V6Cr2Mo3In in Immm by HSE06 hybrid DFT -> theoretical energy band gap 0.00 eV
MnBiO4 in I4_1/amd, moments aligned in the same direction by r²SCAN0 -> theoretical energy band gap 1.30 eV
CoN in P63mc by rSCAN -> theoretical energy band gap 0.00 eV
Ag2CoAu9 in C2/m by HISS -> theoretical energy band gap 0.00 eV
C15 PuPt2 by PBEsol+SOC -> theoretical energy band gap 0.00 eV [observed: band gap = 0 eV (MgCu2 type, metallic, no gap)]
Rb2InBiCl6 in R3, on the lattice of K2InBiCl6 by DD-r²SCANH -> theoretical energy band gap 3.52 eV
hexagonal cadmium telluride, under +2.4% shear between [11-20] and [1-100] by HSE06 hybrid DFT -> theoretical energy band gap 1.49 eV [observed: CdTe (P63mc): band gap = 1.47 eV (film, UV-Vis absorption)]
MgSnS3 in C2/c by DFT (PBEsol) -> theoretical energy band gap 1.06 eV
C8H18N2Te4 in C2/m, external pressure of 2 GPa by rVV10 -> theoretical energy band gap 0.34 eV
TiWRu3Co2Ni in I2_12_12_1 by SCAN -> theoretical energy band gap 0.00 eV
Sb2Se2Te in R-3m, at 1 GPa by TPSSh -> theoretical energy band gap 0.62 eV
cesium cyanide in Pmmn by HSE06 hybrid DFT -> theoretical energy band gap 6.48 eV
AlSb in R-3m, at 2 GPa by DFT-LDA -> theoretical energy band gap 0.00 eV [observed: AlSb (phase not stated) at ambient pressure: band gap = 1.6 eV (indirect, approximate absorption edge, optical absorption)]
PbCdSeTe in P-4m2 by HSE06 hybrid DFT -> theoretical energy band gap 1.23 eV
SrPdTe in I4_1md by HSE06 hybrid DFT -> theoretical energy band gap 0.63 eV
CsAlSe2 in C2/c by DD-r²SCANH -> theoretical energy band gap 4.80 eV